formula	space group	system	theory	atomic volume [Å^3/atom]	measured
ZrAs2	Pnma, no. 62	+4.5% biaxial strain in the (100) plane	PET-OMAD-S (machine-learned potential)	20	unstrained ZrAs2 (Pnma): volume 18.87 Å³/atom (diffraction)
ZrRuCo5Ge6	Cmm2, no. 35	+3% biaxial strain in the (010) plane	MACE-MPA-0 (machine-learned potential)	14	-
ordered Ta0.2Nb0.8C	R-3m, no. 166	+3% biaxial strain in the (0001) plane	PET-OMAD-S (machine-learned potential)	11	-
L21 Co2FeSi	-	-	LDA	10	-